[GGA-PBEsol] (101)-oriented Rh5FeMg4 surface [No. 123], 9.0 Å slab: calculated band gap = 0.0 eV
[HSE03] Nb2ZrHfN4 [No. 2], sulfur atom occupying a nitrogen lattice site (next to 1 Hf, 3 Nb and 2 Zr), 1/16 substitution: N(E) within ~0.4 eV of EF = 0.202 states/eV per atom
[GGA-PBEsol] Mg2HfZn3, (101) film, about 12 Å thick ({310} on the underlying cubic axes), with Ca for the outermost Mg: workfunction = 3.3 eV
[MEAM (force field)] PtCo7 [No. 225]: bulk modulus = 214 GPa
[MACE-MPA-0 (machine-learned potential)] Bi2AuY [No. 123], neutral vacancy on the gold sublattice, 32-atom simulation cell, with respect to the elemental phases: ΔEf = 0.6 eV
[LDA] D0a Pt3Nb: N(E) within ~0.4 eV of EF = 0.604 states/eV per atom
[PET-OMat-S (machine-learned potential)] LaIr2Al3 [Cmcm], (110) surface, 18.5 Å film: surface energy σ = 1.3 J/m^2
[GGA-PBEsol] RhLaMgSi2 [No. 119]: E_form = -0.8 eV/atom
[HSE03] GaInS3 [No. 9]: calculated band gap = 2.2 eV; vs experiment: GaInS3 (P61): band gap 2.73 eV (imaging spectroscopic ellipsometry)
[r2SCAN-L] alpha-VSr2O4: N(E) within ~0.4 eV of EF = 0.284 states/eV per atom, degree of spin polarisation around EF = 86.67 %, largest single-site spin moment (m_max) = 0.899 μB
[HISS] D022 Al3Ti [No. 139]: N(E) within ~0.4 eV of EF = 0.337 states/eV per atom
[r²SCAN] Fe2TmSi2 [No. 139]: magnetization M = 0.8 μB per atom
[r²SCAN] ScSi2 [No. 15], hafnium atom occupying a scandium lattice site, 1/16 substitution: substitution energy E_sub = -0.3 eV
[PET-OMat-S (machine-learned potential)] PbCsI3 [No. 63]: E_form = -1.2 eV/atom; vs experiment: PbCsI3 (Pnma): formation enthalpy -538.9 kJ/mol (solution calorimetry in DMSO)
[PBEsol+DMFT] (110)-oriented Nb2Mg2O7 surface [No. 12], 10.4 Å slab: largest long-lived d-shell local moment in the paramagnetic state = 0.000 μB, highest instantaneous on-site magnetic moment of the d electrons = 1.391 μB
[r²SCAN] (101)-oriented Mn2NbTa3 surface [No. 123], 11.7 Å slab: N(E) within ~0.2 eV of EF = 0.816 states/eV per atom
[HSE06+D3] SbGaSe2Te [No. 6]: a = 7.057 Å, b-axis lattice constant = 3.924 Å, c-axis length = 10.59 Å, mass per unit volume = 5.613 g/cm3, mean nearest-neighbour distance = 2.602 Å, β (conventional cell) = 105.8 °
[optB88-vdW] Nb2SrBa3O9 [No. 164], chlorine atom occupying an oxygen lattice site (6-fold site), 1/18 substitution (remark: doubtful: it includes the strain energy of another functional's geometry): substitution energy E_sub = 3.2 eV
[rev-vdW-DF2] TiBr2I [No. 63] (remark: doubtful: the cell's symmetry or starting geometry may have kept it from a lower structure): N(E) within ~0.4 eV of EF = 1.092 states/eV per atom, degree of spin polarisation around EF = 18.38 %, largest single-site spin moment (m_max) = 0.133 μB
[HSE06] Ni8Sc3Mg [No. 8], cobalt atom occupying a nickel lattice site (site 1 of 4), 1/24 substitution (remark: doubtful: the cells may be in different spin or electronic states, so their differences needn't come from the stated change): substitution energy E_sub = -0.5 eV
[HSE03] (11-20)-oriented SnAuLa surface [No. 186], 9.5 Å slab: N(E) within ~0.2 eV of EF = 0.249 states/eV per atom
[r²SCAN] Si8C2Sn3Ge3 [No. 5]: mass per unit volume = 4.288 g/cm3, mean nearest-neighbour distance = 2.195 Å, a = 7.635 Å, b-axis lattice constant = 10.80 Å, c-axis length = 7.726 Å, β (conventional cell) = 90.12 °
[HSE06] (0001)-oriented Mo5Ti2 surface [No. 166], 6.4 Å slab: calculated band gap = 0.0 eV
[r2SCAN+rVV10+SOC] Bi4CuTe7 [No. 164], tin atom occupying a bismuth lattice site (site 2 of 2), 1/12 substitution (remark: doubtful: it includes the strain energy of another functional's geometry): substitution energy E_sub = 0.0 eV
[vdW-DF2] FeRh2Pt [I-4m2], (100) surface, 3.8 Å film: workfunction = 5.4 eV
[r2SCAN+rVV10] (010)-oriented AlGaBAs3 surface [No. 8], 3.8 Å slab: surface energy σ = 0.7 J/m^2
[r²SCAN] UN2 [No. 225], carbon atom occupying a nitrogen lattice site, 1/32 substitution: substitution energy E_sub = 3.7 eV
[r²SCAN] Tl2ScSbTe4 [No. 10], germanium atom occupying an antimony lattice site, 1/4 substitution: a = 7.605 Å, b-axis lattice constant = 4.336 Å, c-axis length = 8.288 Å, ⟨d⟩ from the doped site to its 6 NNs = 3.001 Å, volume change per atom = -1.903 %
[r²SCAN] (100)-oriented Cu3Ag5 surface [No. 12], 4.5 Å slab: mean nearest-neighbour distance = 2.582 Å, distance between the top and bottom atomic planes of the slab = 3.877 Å, minimum interatomic distance = 2.421 Å
[r2SCAN+D3(BJ)] AgLaBaS3 [No. 12], neutral lanthanum-on-silver antisite, 36-atom simulation cell, with respect to the elemental phases: ΔEf = -2.2 eV
[HSE06] (10-11)-oriented Y2Se3 surface [No. 167], 5.9 Å slab: surface energy σ = 0.6 J/m^2
[MS0] Fe2Pd6Ag, (001) film, about 8 Å thick (on the ordered crystal's own axes), with Ni for the outermost Fe: N(E) within ~0.2 eV of EF = 0.610 states/eV per atom, degree of spin polarisation around EF = -29.94 %, largest single-site spin moment (m_max) = 1.426 μB